DFT results

At the DFT (r2SCAN) level, chalcopyrite ZnSnP2 (I-42d) (+0.8% isotropic strain within the (100) plane) (remark: without LO-TO splitting) shows a maximum zone-center phonon frequency (no LO-TO splitting) of 352 cm⁻¹.

According to DFT (PBEsol), Ba3Fe2S6 (I4/mmm) (remark: not the ground state) has an average volume per atom of 23.8 Å^3/atom.

According to B1WC, tialite (Al2TiO5) ([010] axis strained uniaxially by +2.4%) has a calculated lowest direct bandgap of 4.793 eV.

At the hybrid DFT (HSE06) level, MgAs2O6 (P-31m) (remark: without LO-TO splitting) shows a maximum zone-center phonon frequency (no LO-TO splitting) of 770 cm⁻¹.

At the DFT (PBEsol) level, sodium aluminum gallium selenide (Na2AlGaSe4) (I-4) shows an average high-frequency dielectric constant of 5.261, a n_avg (long-wavelength limit, mean over directions) of 2.294 and a Δn (ne − no) of 0.001.

At the hybrid DFT (HSE06) level, LiHg2TlSe2O2 (C2) (remark: doubtful) shows a calculated band gap of 0.27 eV.

At the DFT (r2SCAN) level, orthorhombic Cu2GeSe3 (Imm2) (-1% biaxial strain in the (001) plane) shows a calculated band gap of 0.00 eV. When unstrained Cu2GeSe3 (Imm2) is measured, the band gap is 0.78 eV.

At the MGGAC level, thulium silver selenide (TmAgSe2) (P-421m) shows a maximum site-projected spin moment of 1.876 μ_B.